OsN$_3$F$_2$ (P$\bar{1}$); r²SCAN+rVV10; G 11 GPa; Young's modulus E 28 GPa
AlCa$_2$O$_4$ (I4/mmm); r²SCAN; volume per atom 11.5 Å³ per atom
L12 GaFe$_3$; r²SCAN; G 60 GPa; Young's modulus E 161 GPa
Ho6ReO12 (P21/c); r²SCAN; crystallographic density D$_x$ 8.96 g cm⁻³; ΔE vs. competing phases 32 meV/atom
LuZrCdTl5 (Pmmm), (102) surface; r²SCAN; work function Φ 3.97 eV
W$_3$Nb (R$\bar{3}$m), (0001) face; r²SCAN; γ$_{surf}$ 3.42 J/m2
L10 GaMn (P4/mmm), (100) face; r²SCAN; γ$_{surf}$ 1.51 J/m2
Ti$_2$HfGeO$_8$ (C2); r²SCAN; volume per atom 10.2 Å³ per atom
KSr3Hf2Nb2O12 (P-4m2), temperature: 300; PET-OMAD, anharmonic (SCPH), on a structure that the potential relaxed and DFT didn't; static ω$_{min}$ in the supercell (SCPH, ML potential, T = 300 K) -37 cm⁻¹; static ω of the softest cell-doubling phonon (T = 300 K, SCPH, ML potential) -36 cm⁻¹; anharmonicity score σ^A with quantum zero-point fluctuations at 300 K from SCPH using an MLIP 0.27; lowest temperature of dynamical stability from SCPH with an MLIP 580 K; anharmonicity measure σ^A at 300 K without zero-point motion (SCPH, machine-learned potential) 0.28
LHO pyrochlore, (211) face; r²SCAN; γ$_{surf}$ 1.85 J/m2
B$_6$TeO$_{12}$ (R$\bar{3}$); r²SCAN; differential Raman cross-section per unit volume of the most intense peak above 50 cm⁻¹ 91.2 10⁻⁹ per cm and steradian; total Raman efficiency S$_{tot}$ for shifts above 50 cm⁻¹ without LO lines 379.7 10⁻⁹ per cm and steradian; area of the most intense Raman band as a percentage of the total spectral area 24 %; highest zone-centre vibrational wavenumber excluding the longitudinal-optical (LO) shift 1434 cm⁻¹
LiDy2Rh (Fm-3m, #225); GGA-PBEsol; volume per atom 20.2 Å³ per atom
carbon dioxide-III; HSE06+D3; calculated smallest valence-to-conduction band separation at the same k-point 8.79 eV; crystallographic density D$_x$ 1.58 g cm⁻³; ΔE vs. competing phases 7 meV/atom; vs expt.: CO2 (solid, Pa-3): density 1582 kg/m³, or 1.582 g/cm³ (183 K)
PtPbS (P2$_1$3); r²SCAN; total magnetic moment per atom 0.00 μB per atom
PaTlO$_3$ (Pm$\bar{3}$m); HSEsol; formation energy from the elements -2.86 eV atom⁻¹
radium oxide (RaO) (P6$_3$/mmc), temperature: 300; r²SCAN; largest eigenvalue of κ$_{lat}$ (r2SCAN, phonon BTE, T = 300 K) 4.03 W m⁻¹ K⁻¹; lattice contribution to the thermal conductivity at 300 K (directional average, single isotope per element, r2SCAN + BTE) 3.61 W m⁻¹ K⁻¹; proportion of the scattering of heat-conducting phonons due to four-phonon processes at 300 K with the r²SCAN meta-GGA 12 %; cutoff MFP giving half of the total lattice thermal conductivity at 300 K by the BTE with the r2SCAN meta-GGA 8.8 nm; aa component of the lattice thermal conductivity tensor at 300 K (BTE with r2SCAN force constants) 3.39 W m⁻¹ K⁻¹; b-axis lattice thermal conductivity at 300 K from the Boltzmann transport equation with r2SCAN 3.39 W m⁻¹ K⁻¹
CuBa (P6$_3$/mmc), spin-orbit: if heavy; anisotropic Eliashberg theory in r²SCAN; r2SCAN superconducting critical temperature from the anisotropic Eliashberg equations with any spin–orbit coupling (SOC) correction applied 0.0 K
NiMg$_3$O$_4$ (Pm$\bar{3}$m), temperature: 300; r²SCAN+U; 4-phonon to total scattering rate ratio τ$_{4ph}$⁻¹/τ$_{tot}$⁻¹ for heat-carrying modes (phonon BTE, r2SCAN+U, 300 K) 6.0 %; thermal-conductivity-weighted median phonon mean free path Λ$_{50}$ at 300 K (Boltzmann transport, r2SCAN with Hubbard U) 204.6 nm
Re$_2$VTa$_2$ (I4mm), (110) face; r²SCAN; γ$_{surf}$ 3.26 J/m2
Ba$_2$CsI$_5$ (Cmcm); HSE; volume per atom 56.1 Å³ per atom
MoNbLiO$_6$ (Pbcn); r²SCANh; calculated smallest valence-to-conduction band separation at the same k-point 4.05 eV; calculated band-gap energy (incl. SOC) 3.95 eV; crystallographic density D$_x$ 4.74 g cm⁻³; ΔE vs. competing phases 10 meV/atom
Zn$_3$Li$_2$Ge$_3$O$_4$N$_4$ (P$\bar{4}$), temperature: 300; HSE; κ$_L$ along c at 300 K (HSE06, phonon BTE) 7.87 W m⁻¹ K⁻¹
KDyTe2 (R-3m, #166); r²SCAN+rVV10; incompressibility 33 GPa
Nb$_3$O$_7$F (Cmm2); HSE; calculated energy band gap 3.36 eV; vs expt.: Nb3O7F (Cmmm): band gap 3.39 eV (powder, UV-Vis diffuse reflectance)